First-principles data

formula  symmetry  system  experiment  theory  remark  result
SnVGe$_2$  Pmc2$_1$  cell parameters taken from SnSiGe$_2$  -  DFT-PBEsol  -  net magnetic moment μ 0.24 μB per atom
Ti3Ta2Zn  Cmmm  -  -  WC  doubtful: the cells may differ in a second way, such as a distortion that only some of them made, so their differences needn't come from the stated change  density of states N(E) averaged over approximately E$_F$ ± 0.2 eV 1.222 states/eV per atom
monoclinic BaAgAuF6  C2  [001]–[010] shear strain: +2.25%  -  r²SCAN+D3(BJ)-ATM  -  E$_{strain}$ 0.017 meV/atom; shear stress τ 0.016 GPa
Li$_2$BaCaAs$_2$  P-3m1  cell parameters taken from Li$_2$BaCaP$_2$  -  optB88-vdW  -  wavenumber of the lowest-lying optical phonon at the Brillouin zone centre (negative if imaginary) 87.52 cm^-1
TiAs$_2$O$_6$F$_2$  P-3m1  -  -  DFT (LDA)  doubtful: it relaxed to a cell whose proportions differ from the given one's by over 8%  average volume per atom 12.6 Å³ per atom
CuAl  Pm  -  CuAl (C2/m): volume 14.03 Å³/atom (diffraction)  MACE-MPA-0 (machine-learned potential)  -  average volume per atom 13.6 Å³ per atom
Ag$_2$GeSeTe$_2$  Cmc2$_1$  -  -  PET-OMat-S (machine-learned potential)  -  Voigt–Reuss–Hill shear modulus 11.41 GPa; VRH Young's modulus 31.30 GPa; ν$_{VRH}$ 0.371; v$_L$ (polycrystal) 3.130 km/s; aggregate shear-wave velocity V$_S$ 1.416 km/s; elastic Debye temperature θ$_D$ 152.5 K
Ge$_3$C  Imm2  -  -  hybrid DFT (HSE06)  -  theoretical bandgap 0.00 eV
B19 MoRh  -  -  -  DFT-PBEsol  -  bulk modulus K 297 GPa
ScSb$_3$Se$_4$Te$_2$  Cm  -  -  rVV10  -  theoretical E$_g$^dir 0.383 eV
ordered ZnS$_{0.5}$Te$_{0.5}$  P-4m2  -0.8% [001] uniaxial strain  -  DFT (LDA)  -  theoretical E$_g$^dir 0.898 eV
ZrAuAl  P-6m2  -  -  DFT (r2SCAN)  -  density of states N(E) averaged over approximately E$_F$ ± 0.2 eV 0.526 states/eV per atom; average v$_F$ 4.658 10⁵ m/s; intraband plasma frequency ω$_p$ (isotropic average) 4.268 eV; ħω_p,ab 3.711 eV; intraband plasma energy for polarisation parallel to the c axis 5.207 eV; direction-averaged resistivity scaling figure of merit (ρ$_{0λ}$) 14.35 10⁻¹⁶ Ω m²
Rb2CdF2Br2  I4/mmm  -  -  B3LYP+SOC  -  theoretical bandgap 4.53 eV
Mg$_2$Cd$_2$STe$_3$  Cm  -  -  HSEsol  -  aggregate shear-wave velocity V$_S$ 1.798 km/s; elastic Debye temperature θ$_D$ 192.3 K
Zr$_2$Si$_3$C$_4$Ge  I-4m2  -  -  TM  -  E$_f$ 0.08 eV per atom
Nb4WCN4  P-6m2  -  -  DFT (r2SCAN)  -  E$_f$ -0.94 eV per atom